Computed values

ZnCd3Te2Se2 [Cmm2, no. 35], V_Cd^{×} (site 1 of 2), 32-atom cell by PBE => average nearest-neighbor outward relaxation at the defect site -0.212 Å, maximum host-atom displacement Δr_max 0.324 Å
GaAl3As3Bi [R3m], (11-20) surface, 10.3 Å film by r2SCAN => ionisation energy 4.88 eV
WRe3B8 [Cm], neutral B vacancy (site 4 of 4), 24-atom cell, from the pure elements by PBEsol => E_form 3.29 eV
tellurobismuthite (bismuth(III) telluride) by PBEsol => directionally averaged hole effective mass (harmonic mean) 0.144 mₑ; vs observed: hole mass = 0.21 m_e (300 K)
Ba2N [R-3m], (11-20) surface, 10.1 Å film by PBE => surface energy γ 0.26 J/m²
sulvanite-type copper tantalum sulfide [P-43m, no. 215], Sb_S, 1 in 16 by PBEsol => cell parameter a 5.441 Å, mean dopant-site bond length (CN = 4) 2.619 Å, per-atom volume change ΔV/V0 1.462 %
cubic gallium(III) phosphide (110), 17.5 Å film by PBE => E_vac − E_CBM 4.16 eV; vs observed: electron affinity = 3.74 eV ((110) face, photoemission ionisation energy less the band gap)
WSiC2 [R3m] by PET-OMAD-S (machine-learned potential) => lowest ω_opt(Γ) (< 0 if imaginary) 130.1 cm^-1
intermetallic Sr3CaMg8 [P3m1, no. 156] by MACE-MPA-0 (machine-learned potential) => bulk elastic modulus 26 GPa
TiSi4C5 [R3m, no. 160], C_i^{×}, 40-atom cell, from the pure elements by rev-vdW-DF2 (remark: doubtful: it includes the strain energy of another functional's geometry) => E_form 1.86 eV
WMo3S8 (tungsten molybdenum sulfide) [Pm, no. 6], nanosheet, 2 layers by PBE+D3(BJ) (remark: doubtful) => ionisation energy 5.30 eV
TiWSi4 (titanium tungsten silicide) [F222, no. 22], (110) facet, 6.0 Å film by LDA => surface energy γ 2.76 J/m²
L11 NiCu [R-3m], (11-20) surface, 4.9 Å film by PBEsol => workfunction 4.55 eV
antifluorite potassium sulphide, P_S, 1 in 8 by r2SCAN => net magnetic moment of the simulation cell (spin only) 1.001 μ_B, max. atomic spin moment ms 0.346 μ_B
Ga3TeSe2, nanosheet by revPBE+D3(BJ) => calculated band gap 1.91 eV
intermetallic LaBi2 [Cmce, no. 64] by vdW-DF-cx (remark: doubtful) => electronic density of states near the Fermi level (within about 0.4 eV) 0.442 states/eV per atom
Ti2CN (11-20) [R-3m, no. 166], 9.0 Å film by PET-MAD-S 1.6 (machine-learned potential) => surface energy γ 3.54 J/m²
TaNbP2 (tantalum niobium phosphide) [Cm, no. 8], W_Nb (site 1 of 3), 1 in 9 by r2SCAN => electronic density of states near the Fermi level (within about 0.4 eV) 0.206 states/eV per atom
FeNiSi2 (iron nickel silicide) [Pmn2_1, no. 31], (010) facet, 5.3 Å film by LDA (remark: doubtful) => workfunction 5.02 eV
intermetallic MoPt2, slab model of the (001) surface, about 12 Å thick, with Ni for the outermost Pt by optB88-vdW => electronic density of states near the Fermi level (within about 0.2 eV) 1.033 states/eV per atom
copper monoselenide (CuSe) [P4/nmm, no. 129], nanosheet, 2 layers by LDA => workfunction 5.75 eV
MoSSe, nanosheet by PBEsol (remark: doubtful) => ionisation energy 5.34 eV
LiNbO3-type lithium tantalate (11-20), 10.3 Å film by PBEsol => ionisation energy 6.83 eV
AlGa4N3P2 [R3m, no. 160], Si_N (next to 1 Al and 3 Ga), 16.7% Si by PBEsol => electronic density of states near the Fermi level (within about 0.4 eV) 0.098 states/eV per atom
Ta3CP2 [R32, no. 155] by revPBE (remark: doubtful: it includes the strain energy of another functional's geometry) => energy relative to the composition-weighted average of TaP and TaC in their P-6m2 forms 177.4 meV atom⁻¹
ZnBe3STeSe2 (010) [Cm, no. 8], 15.2 Å film by HSE06@PBE => ionisation energy 6.20 eV
SrSnS3 (strontium tin sulfide) [Pnma, no. 62], V_Sn^{×}, 40-atom cell, from the pure elements by PBEsol => E_form 3.52 eV
InGaAl2O6 (indium gallium aluminum oxide) [R3, no. 146] by PBEsol => elastic stiffness constant C44 68.80 GPa, maximum zone-centre phonon frequency ω_max of the modelled cell 690.2 cm^-1, energy relative to the composition-weighted average of GaAlO3 and InAlO3 in their R3 forms 3.212 meV atom⁻¹
SnSiGe2O8 [Immm] by HSE06+D3(BJ)-ATM => calculated band gap 3.90 eV
SnSiGe2 [R3m], In substituting for Sn, 1 in 7 by RPBE (remark: doubtful: it includes the strain energy of another functional's geometry) => substitutional energy 0.35 eV
calcium telluride (CaTe), slab model of the (110) surface, about 9 Å thick by vdW-DF-cx => E_vac − E_CBM 2.38 eV
Ga5PAs2Sb2 [R3m] by PET-OMat-S (machine-learned potential) => bulk elastic modulus 54 GPa